Calculated properties

Q: What does GGA-PBE give for V3MoSiB4 [#59]?
A: The ΔHf is -0.7 eV/atom.

Q: What does r2SCAN+D3 give for LuAl3C3 [#194]?
A: The calculated energy gap is 0.3 eV.

Q: What does r2SCAN+rVV10 give for RbTlPbS2 [#11]?
A: The cell volume per atom is 31 Å3/atom.

In the lab, TiO2 (P42/mnm) shows a band gap of 3.1 eV (rutile, nominal reported gap).
Task: estimate the HSE06 result for rutile TiO2 [P42/mnm].
Answer: calculated energy gap 3.4 eV

Task: estimate the r²SCAN result for NaFe2Ni3 [#191].
Answer: cell volume per atom 14 Å3/atom

Q: What does r²SCAN give for TcO3 [#47]?
A: The magnetization M is 0.0 μB/atom.

In the lab, K2NaMoF6 (Fm-3m) shows a volume of 15.36 Å³/atom (diffraction).
Q: What does GGA-PBE give for K2NaMoF6 [#225]?
A: The cell volume per atom is 16 Å3/atom.

Task: estimate the r²SCAN result for SrCaAuN [#63].
Answer: calculated density 6.49 g cm⁻³, energy above the convex hull of competing phases -26 meV per atom, atomisation energy per atom 3.89 eV/atom and density of states at the Fermi level 0.09 per eV per atom